[r2SCAN] rhombohedral CaMgO2 (calcium magnesium oxide) [R-3m]: cell volume per atom = 11.5 Å^3/atom
[DD-r2SCANH with spin-orbit coupling] rhombohedral Sc6MoO12 [R-3]: energy by which the lowest direct gap exceeds the band gap with the DD-r2SCANH functional = 0.09 eV
[r2SCAN] AgAlO2 [P63/mmc], (10-10) surface: ionisation energy = 5.36 eV
[r2SCAN, for the best-conducting or the mean polarisation] BaVO3 [Pm-3m]: energy of the lowest-lying plasmon mode for the most conducting or the mean polarization = 1.23 eV
[Boltzmann equation in PET-MAD, on a structure that the potential relaxed and DFT didn't] cubic Sr2RuH6 [Fm-3m], temperature: 300: isotropic average of the lattice thermal conductivity κl at room temperature from MLP-based BTE calculations = 16.77 W m⁻¹ K⁻¹, lattice thermal conductivity along the most conductive direction at room temperature from the Boltzmann transport equation with a machine-learned potential = 16.77 W m⁻¹ K⁻¹, lowest directional lattice thermal conductivity at room temperature from the Boltzmann transport equation with a machine-learning interatomic potential = 16.77 W m⁻¹ K⁻¹, anisotropy factor κ_lat(max)/κ_lat(min) at room temperature from the BTE with MLIP force constants = 1.00, average isotopically pure lattice thermal conductivity at room temperature (BTE, machine-learning potential) = 17.95 W m⁻¹ K⁻¹, mean ratio of phonon linewidth to phonon frequency at room temperature from the Boltzmann equation with MLIP force constants = 3.94 %
[HSE06] perovskite strontium germanate: cell volume per atom = 10.9 Å^3/atom; vs experiment: SrGeO3 (C2/c): volume 15.91 Å³/atom (293 K, diffraction)
[r2SCAN] tetragonal Pr2Pt2In(201) [P4/mbm]: vacuum work function = 3.35 eV
[r2SCAN] orthorhombic Mn3FeGe2 [Ibam]: median-to-maximum ratio of the plasma frequencies along the three principal axes = 0.96, solar-weighted absorptance of a planar surface = 43 %, visible light transmission (VLT) at 200 nm film thickness = 0.00 %, quasi-static Q_LSPR (−ε1/ε2) at 555 nm = 0.14, reflectivity R(λ = 555 nm) = 54 %, ΔR between polarizations at 555 nm = 6 points